- ZnAg<sub>3</sub>Zr<sub>4</sub>Bi<sub>4</sub> (I4mm): DFT-PBEsol (remark: without LO-TO splitting) highest phonon wavenumber at q = 0 (without LO–TO splitting) 212 cm^-1
- Co<sub>2</sub>Si<sub>2</sub>Ge (P-3m1): DFT-PBEsol (remark: without LO-TO splitting) highest phonon wavenumber at q = 0 (without LO–TO splitting) 409 cm^-1
- magnesium orthosilicate (Fddd): DFT-r2SCAN (remark: without LO-TO splitting) highest phonon wavenumber at q = 0 (without LO–TO splitting) 991 cm^-1 [lab value: Mg2SiO4 (Fd-3m): highest zone-centre phonon = 834 cm⁻¹ (Raman)]
- Ta<sub>2</sub>FeCoPt<sub>4</sub> (Cmmm), cell parameters taken from Ta<sub>2</sub>FeCoNi<sub>4</sub>: PET-OMat-S (machine-learned potential) (remark: without LO-TO splitting) highest phonon wavenumber at q = 0 (without LO–TO splitting) 323 cm^-1
- BiAlPAs (P-4m2), cell parameters taken from TlAlPAs: DFT (LDA) (remark: without LO-TO splitting) highest phonon wavenumber at q = 0 (without LO–TO splitting) 458 cm^-1
- Co<sub>3</sub>Al<sub>2</sub>Ge<sub>2</sub> (Immm), (100) plane strained biaxially by -0.5%: DFT-PBEsol (remark: without LO-TO splitting) highest phonon wavenumber at q = 0 (without LO–TO splitting) 397 cm^-1
- Cs<sub>2</sub>NaZnF<sub>6</sub> (Fm-3m), at a pressure of 16 GPa: SevenNet-l3i5 (machine-learned potential) (remark: without LO-TO splitting) highest phonon wavenumber at q = 0 (without LO–TO splitting) 512 cm^-1
- Ga4In2PSb5 (P3m1), +2.4% biaxial strain in the (11-20) plane: DFT-PBEsol (remark: without LO-TO splitting) highest phonon wavenumber at q = 0 (without LO–TO splitting) 317 cm^-1
- GaAl<sub>2</sub>As<sub>2</sub>Sb (Cm): DFT-PBEsol (remark: without LO-TO splitting) highest phonon wavenumber at q = 0 (without LO–TO splitting) 351 cm^-1
- pyrochlore Lu<sub>2</sub>V<sub>2</sub>O<sub>7</sub>, at a pressure of 6 GPa: MACE-MPA-0 (machine-learned potential) (remark: without LO-TO splitting) highest phonon wavenumber at q = 0 (without LO–TO splitting) 677 cm^-1
- LiGaS2 (I-42d): optB88-vdW (remark: without LO-TO splitting) highest phonon wavenumber at q = 0 (without LO–TO splitting) 394 cm^-1
- TlPbGaF<sub>6</sub> (P3): PET-MAD-S 1.6 (machine-learned potential) (remark: without LO-TO splitting) highest phonon wavenumber at q = 0 (without LO–TO splitting) 516 cm^-1
- SrTaP<sub>2</sub>O<sub>8</sub> (C2/m): DFT-PBEsol (remark: without LO-TO splitting) highest phonon wavenumber at q = 0 (without LO–TO splitting) 1174 cm^-1
- tetraarsenic triselenide (Pnma): PET-OMat-S+D3(BJ) (machine-learned potential) (remark: without LO-TO splitting) highest phonon wavenumber at q = 0 (without LO–TO splitting) 271 cm^-1
- Ni<sub>8</sub>Sn (I4/mmm), under biaxial strain of +3% in the (001) plane, other dimensions fixed: SevenNet-l3i5 (machine-learned potential) (remark: without LO-TO splitting) highest phonon wavenumber at q = 0 (without LO–TO splitting) 224 cm^-1
- Ba<sub>3</sub>FeBi<sub>2</sub>O<sub>9</sub> (P-3m1), +4.5% shear, axes [11-20] and [1-100]: DFT-PBEsol (remark: without LO-TO splitting) highest phonon wavenumber at q = 0 (without LO–TO splitting) 550 cm^-1
- ordered Sn<sub>0.4</sub>Si<sub>0.6</sub> (Cm), cell parameters taken from Ge<sub>2</sub>Si<sub>3</sub>: PET-OMat-S (machine-learned potential) (remark: without LO-TO splitting) highest phonon wavenumber at q = 0 (without LO–TO splitting) 574 cm^-1
- calcium ferrate(VI) (I-4), cell parameters taken from CaRuO<sub>4</sub>: DFT-HSE06 (remark: without LO-TO splitting) highest phonon wavenumber at q = 0 (without LO–TO splitting) 866 cm^-1
- Y4Se5S (P-1): DFT-PBEsol (remark: without LO-TO splitting) highest phonon wavenumber at q = 0 (without LO–TO splitting) 261 cm^-1
- LiLaTe<sub>2</sub> (P3m1): PET-OMat-S (machine-learned potential) (remark: without LO-TO splitting) highest phonon wavenumber at q = 0 (without LO–TO splitting) 299 cm^-1
- MoNi (Pmma): DFT-r2SCAN (remark: without LO-TO splitting) highest phonon wavenumber at q = 0 (without LO–TO splitting) 253 cm^-1
- cobalt phosphosulfide (Pmn2<sub>1</sub>), uniaxial [100] strain of -1%: DFT-HSE06 (remark: without LO-TO splitting) highest phonon wavenumber at q = 0 (without LO–TO splitting) 505 cm^-1
- Sc3As2S (P-3m1), +2.4% biaxial strain in the (0001) plane: DFT-r2SCAN (remark: without LO-TO splitting) highest phonon wavenumber at q = 0 (without LO–TO splitting) 278 cm^-1
- CsRbMg<sub>2</sub>P<sub>2</sub> (P4mm): DFT-PBEsol (remark: without LO-TO splitting) highest phonon wavenumber at q = 0 (without LO–TO splitting) 331 cm^-1
- Y2ScInN4 (Pmm2): DFT-PBEsol (remark: without LO-TO splitting) highest phonon wavenumber at q = 0 (without LO–TO splitting) 557 cm^-1
- Ta-Nb-W-Ru compound Ta₂NbWRu₂ (Cmmm), -1.5% axial strain in the [001] direction: DFT-HSE06 (remark: without LO-TO splitting) highest phonon wavenumber at q = 0 (without LO–TO splitting) 248 cm^-1
- Sc<sub>2</sub>CoIn (P4/mmm), (100) plane strained biaxially by -0.5%: DFT-r2SCAN (remark: without LO-TO splitting) highest phonon wavenumber at q = 0 (without LO–TO splitting) 267 cm^-1
- CoB (Pnma), +1.6% biaxial strain in the (001) plane: DFT-r2SCAN (remark: without LO-TO splitting) highest phonon wavenumber at q = 0 (without LO–TO splitting) 697 cm^-1
- V<sub>2</sub>Cr<sub>3</sub> (I4/mmm), (110) plane strained biaxially by +1%: MACE-MPA-0 (machine-learned potential) (remark: without LO-TO splitting) highest phonon wavenumber at q = 0 (without LO–TO splitting) 307 cm^-1
- AlB2-type calcium disilicide: HISS (remark: without LO-TO splitting) highest phonon wavenumber at q = 0 (without LO–TO splitting) 482 cm^-1 [lab value: CaSi2 (layered Zintl phase, R-3m): highest zone-centre phonon = 415 cm⁻¹ (powder, Raman spectroscopy)]
- MgTi2Rh (P4mm), at 6 GPa: DFT-r2SCAN (remark: without LO-TO splitting) highest phonon wavenumber at q = 0 (without LO–TO splitting) 331 cm^-1
- Hf<sub>3</sub>SnO<sub>8</sub> (Immm): DFT-PBEsol (remark: without LO-TO splitting) highest phonon wavenumber at q = 0 (without LO–TO splitting) 775 cm^-1